Computed values

| crystal | symmetry | case | experiment | theory | volume per atom [Å³/atom] |
|---|---|---|---|---|---|
| Fe2ScIn3S8 | #166 | -0.75% isotropic strain within the (0001) plane | - | PBE | 21.3 |
| In4AlP4As | #44 | - | - | PET-OMat-S (machine-learned potential) | 25.8 |
| NaH6SeO6F | R3 | - | - | PBE | 9.2 |
| rocksalt sodium iodide | - | - | volume 33.90 Å³/atom (diffraction) | SCAN | 33.3 |